Computed values

1. Fe₂PtAu₃Ir₂ (space group Pmmm), biaxial ε∥ = +1.6%, (010) plane: r2SCAN meta-GGA density of states N(E) averaged over approximately EF ± 0.2 eV 0.690 states/eV per atom, spin polarization around the Fermi energy -46.46 %, maximum atom-resolved spin moment 3.445 Bohr magnetons
2. SrCo2Ga2 (space group Fddd): HSE06 hybrid DFT (remark: doubtful: the gap is so narrow that the bands may be inverted) electron effective mass m* 0.22 m_e
3. C40 chromium disilicide: HSE06 hybrid DFT calculated direct gap Eg,dir 1.645 eV; vs observed: smallest direct gap = 0.67 eV (optical absorption)
4. ScTa₂Ga₄ (space group I4/mmm), biaxial ε∥ = -1.5%, (001) plane: r2SCAN+SOC volume per atom 16.7 Å³ per atom
5. Ba₃Bi₂N₇ (space group I4/mmm): r2SCAN meta-GGA density of states N(E) averaged over approximately EF ± 0.4 eV 1.063 states/eV per atom
6. Co₂PtGeSi₂ (space group P4/mmm): r2SCAN meta-GGA volume per atom 12.4 Å³ per atom
7. K₂CdTiO₄ (space group I4̄): HSE06 hybrid DFT (remark: doubtful: it relaxed to a cell whose proportions differ from the given one's by over 8%) calculated direct gap Eg,dir 4.822 eV, Hill shear modulus 15.20 GPa, Hill-averaged Young's modulus 41.23 GPa, elastic stiffness coefficient c11 96.78 GPa, elastic stiffness coefficient c12 34.27 GPa, elastic stiffness coefficient c13 46.65 GPa
8. CaPd₃Ge (space group Imma): r2SCAN-L (remark: doubtful: it includes the strain energy of another functional's geometry) ΔEf -0.57 eV/atom
9. gold(III) chloride (AuCl₃) (space group P2₁/c), under uniaxial strain of -1.5% in the [100] direction: PBEsol+D3(BJ) calculated energy gap 1.28 eV
10. Si₂Se₃ (space group P3̄1m): rev-vdW-DF2 elastic stiffness coefficient c33 40.82 GPa, elastic stiffness coefficient c44 7.33 GPa, ν (Hill average) 0.300
11. WMo₃S₂Te₆ (space group Imm2), biaxial ε∥ = +0.5%, (010) plane: rev-vdW-DF2 harmonic mean of the directional hole effective masses 1.492 m_e, strain energy 0.564 meV/atom, avg. in-plane stress (+ = tension) 0.843 GPa
12. Hg₃Zn₃SSe₅ (space group P3m1), biaxial ε∥ = +3.6%, (0001) plane: GAM strain energy 15.54 meV/atom, avg. in-plane stress (+ = tension) 2.432 GPa
13. copper selenophosphate (Cu₃PSe₄) (space group Pmn2₁), under uniaxial strain of +1% in the [100] direction: SevenNet-l3i5 (machine-learned potential) volume per atom 21.0 Å³ per atom; vs observed: unstrained Cu3PSe4 (Pmn21): volume = 20.39 Å³/atom (diffraction)
14. TiSSe (space group I2₁2₁2₁): DFT (PBEsol) calculated energy gap 0.96 eV
15. open-framework silicon (Si24), under uniaxial strain of +1.6% in the [001] direction: HSE06 hybrid DFT calculated energy gap 1.07 eV; vs observed: unstrained Si (Si24, Cmcm): band gap = 1.35 eV (quasi-direct)
16. AgH₂PO₄ (space group Fdd2): r2SCAN meta-GGA volume per atom 10.4 Å³ per atom